{"formula": "BaCeCuS₃", "sg": "Cmcm", "xc": "HSE06", "computed direct band gap [eV]": 2.32, "lab value": "BaCeCuS3 (orthorhombic Eu2CuS3 type, Pnma): band gap 1.8 eV (powder, 300 K, UV-vis absorption)"}
{"formula": "Cs4NpBr7", "sg": "C2/m", "xc": "HSE06", "computed direct band gap [eV]": 3.55}
{"formula": "GeSe", "sg": "I4/m", "xc": "HSE06", "computed direct band gap [eV]": 1.51, "computed band gap including spin-orbit coupling [eV]": 1.28, "lab value": "GeSe (Pnma): band gap 1.0 eV (single crystal, optical absorption); GeSe (orthorhombic layered, Pnma): smallest direct gap 1.21 eV (300 K, photoreflectance)"}
{"formula": "CrOSe", "sg": "C2/m", "xc": "r2SCAN", "computed direct band gap [eV]": 1.46}
{"formula": "Tl₂SrBe₂F₈", "sg": "C2", "xc": "HSE06", "computed direct band gap [eV]": 6.01, "computed band gap including spin-orbit coupling [eV]": 5.46, "computed smallest direct gap including spin–orbit coupling (SOC) [eV]": 5.64}
{"formula": "Sr₂LaGaO₅", "sg": "Fmmm", "xc": "HSE06", "computed direct band gap [eV]": 5.06, "computed band gap including spin-orbit coupling [eV]": 4.99}
{"formula": "double perovskite Ca₃ReO₆", "xc": "HSE06", "computed direct band gap [eV]": 1.33}
{"formula": "Hf2Rh2BiSb", "sg": "Pm", "xc": "HSE06", "computed direct band gap [eV]": 1.35, "computed band gap including spin-orbit coupling [eV]": 1.29, "computed smallest direct gap including spin–orbit coupling (SOC) [eV]": 1.29}
{"formula": "Tm₃O₄Cl", "sg": "Cmcm", "xc": "HSE06", "remark": "4f levels left out", "computed direct band gap [eV]": 5.74}
{"formula": "BaSbTe2F", "sg": "P4/nmm", "xc": "HSE06", "computed direct band gap [eV]": 0.27, "computed band gap including spin-orbit coupling [eV]": 0.11, "computed smallest direct gap including spin–orbit coupling (SOC) [eV]": 0.11}
{"formula": "K₃NpBr₆", "sg": "P2₁/c", "xc": "HSE06", "computed direct band gap [eV]": 3.81}
{"formula": "Li₂PaNpN₄", "sg": "I4̄m2", "xc": "HSE06", "computed direct band gap [eV]": 2.13}
{"formula": "Ra₂Mn(OH)₆", "sg": "P2₁/c", "xc": "HSE06", "computed direct band gap [eV]": 3.62, "computed band gap including spin-orbit coupling [eV]": 3.62}
{"formula": "Sr₂C₃", "sg": "Fdd2", "xc": "HSE06", "computed direct band gap [eV]": 2.26, "computed band gap including spin-orbit coupling [eV]": 1.70}
{"formula": "Sr₂CeTa₂N₆", "sg": "I4/mmm", "xc": "HSE06", "computed direct band gap [eV]": 1.86, "computed band gap including spin-orbit coupling [eV]": 1.58, "computed smallest direct gap including spin–orbit coupling (SOC) [eV]": 1.85}
{"formula": "Rb₂LiSbCl₆", "sg": "Fm3̄m", "xc": "HSE06", "computed direct band gap [eV]": 4.19, "computed band gap including spin-orbit coupling [eV]": 3.51, "computed smallest direct gap including spin–orbit coupling (SOC) [eV]": 4.08}